Computed values

- IrPtNi2Al4 (I4mm): GGA-PBEsol volume per atom 13 Å³/atom
- PdSn3 (Cmce): GGA-PBEsol volume per atom 22 Å³/atom [measured: volume 22.45 Å³/atom (diffraction)]
- HfNI (P4/nmm): rev-vdW-DF2 volume per atom 22 Å³/atom
- Zr3S2Se2Te2 (P3m1), P3m1 ordered phase, 16% dissimilar pairs: rev-vdW-DF2 volume per atom 26 Å³/atom
- double perovskite LiLa2TaO6, under 12 GPa: revPBE0 volume per atom 12 Å³/atom
- LaFe4Al8 (I4/mmm): GGA-PBEsol volume per atom 15 Å³/atom
- Ge4SeTe3 (Pm): HSE06 hybrid DFT volume per atom 27 Å³/atom
- In3Al5PAs7 (Pm): GGA-PBEsol volume per atom 24 Å³/atom
- Nb8Ti3AlMo4 (Pm-3m): GGA-PBEsol volume per atom 16 Å³/atom
- epsilon-Bi2O3 (Pccn): r2SCAN meta-GGA volume per atom 18 Å³/atom [measured: volume 17.62 Å³/atom (293 K, diffraction)]
- ScMnAu2 (P4/mmm): MACE-MPA-0 (machine-learned potential) (remark: not the ground state) volume per atom 18 Å³/atom
- Sc10CoRu (P-1): GGA-PBEsol volume per atom 21 Å³/atom
- ZnIn2Se4 (P-42m): DFT-LDA volume per atom 26 Å³/atom [measured: ZnIn2Se4 (I-4): volume 26.60 Å³/atom (diffraction)]
- CeCo3B2 (P6/mmm), (0001) plane strained biaxially by +1%: PET-OMat-S (machine-learned potential) volume per atom 11 Å³/atom [measured: unstrained CeCo3B2 (P6/mmm): volume 11.23 Å³/atom (diffraction)]
- PdO2F2 (P-1), at 2 GPa: r²SCAN+D3(BJ) volume per atom 12 Å³/atom
- SrGeF6 (R-3): HSE06 hybrid DFT volume per atom 18 Å³/atom
- Li2TlNbO4 (I-42m): HSE06 hybrid DFT volume per atom 14 Å³/atom
- α-CO, -1.2% [001] uniaxial strain: HSE06+D3 (remark: doubtful: the cell may not be fully relaxed) volume per atom 23 Å³/atom
- Cr7Sn (Pm-3): HSE06 hybrid DFT volume per atom 12 Å³/atom
- C2H4P4 (Cc): rVV10 volume per atom 16 Å³/atom
- CoCu5Pd3 (Imm2), under 10 GPa: GGA-PBEsol volume per atom 12 Å³/atom
- C9H7N3OS (P-1): SevenNet-0+D3(BJ) (machine-learned potential) volume per atom 11 Å³/atom [measured: volume 10.97 Å³/atom (298 K, diffraction)]
- double perovskite Ba2MgMoO6: r²SCAN+rVV10 volume per atom 13 Å³/atom
- LaCrCl2F4 (I4/mmm), AFM stacking of FM (001) layers: r2SCAN meta-GGA volume per atom 23 Å³/atom
- InSbSeTe2 (R3m): rev-vdW-DF2 volume per atom 30 Å³/atom
- ScRhSn (Pnma): HSE06 hybrid DFT volume per atom 19 Å³/atom
- BaSr2S3 (C2/m): GGA-PBEsol volume per atom 28 Å³/atom
- Sc8Ge4TeSe3 (R-3m): PET-OMat-S (machine-learned potential) volume per atom 22 Å³/atom
- LiLu2RuO6 (C2/m): SevenNet-l3i5 (machine-learned potential) volume per atom 12 Å³/atom
- Hg2Zn4SeTe5 (P3m1): PET-OMat-S (machine-learned potential) volume per atom 31 Å³/atom
- Ir4ZnGa3 (P4/mmm): GGA-PBEsol volume per atom 14 Å³/atom
- In3Al2B3P8 (P222), +1% biaxial strain in the (010) plane: r2SCAN meta-GGA volume per atom 19 Å³/atom